| formula | space group | case | method | remark | result | experiment |
|---|---|---|---|---|---|---|
| ZrRu2Sn | Fm-3m | - | DFT (LDA) | - | DOS within ~0.4 eV of EF 0.214 states/eV per atom | - |
| ScOCl (scandium oxychloride) | #59 | - | rev-vdW-DF2 | - | calculated direct band gap 4.167 eV | - |
| half-Heusler HfRhBi | - | - | SevenNet-l3i5+D3(BJ) (machine-learned potential) | without LO-TO splitting | top zone-centre optical mode 176 1/cm | - |
| wurtzite AlN | P63mc | +3.38% shear strain between [0001] and [11-20] | DFT (LDA) | - | one-third of the trace of the high-frequency dielectric tensor 4.470; directionally averaged long-wavelength refractive index 2.114 | unstrained AlN (P63mc): electronic permittivity 4.6, refractive index 2.043 (extrapolated to infinite wavelength) |
| CrB2 (chromium diboride) | #194 | - | r2SCAN-L | - | DOS within ~0.4 eV of EF 0.389 states/eV per atom | - |
| Ti3Ru | #123 | - | r2SCAN+SOC | - | DOS within ~0.2 eV of EF 1.182 states/eV per atom; ΔE (vs. Immm phase) 46.36 meV/atom | - |
| alpha-lithia | - | +3% strain applied along the [111] axis | DFT (LDA) | - | volume per atom 7.7 Å^3/atom | unstrained Li2O (Fm-3m): volume 8.19 Å³/atom (diffraction) |
| VIr | #11 | fixed NbIr cell | DFT-PBEsol | - | DOS within ~0.2 eV of EF 1.061 states/eV per atom; mean Fermi speed 2.856 10⁵ m/s; orientationally averaged unscreened plasma frequency 4.206 eV; orientationally averaged ρλ figure of merit 9.698 10⁻¹⁶ Ω m² | - |
| MgCd4O5 | I-4 | -0.75% uniaxial strain along [001] | DFT-PBEsol | - | volume per atom 15.1 Å^3/atom | - |
| Ba2AsTaO6 | #225 | - | DFT-r2SCAN | - | electron effective mass m* 0.69 m_e | - |
| Rb4SSe | R-3m | - | PET-OMAD-S+D3(BJ) (machine-learned potential) | - | frequency of the lowest Γ-point optical mode (negative values denote imaginary frequencies) 40.92 1/cm | - |
| SrAlGaB2O7 | R3 | +3% biaxial strain in the (0001) plane, other dimensions held | DFT-HSE06 | - | calculated direct band gap 5.883 eV; energy difference ΔE with respect to the unstrained lattice 18.46 meV/atom; average in-plane normal stress (+ tensile, − compressive) 6.524 GPa | - |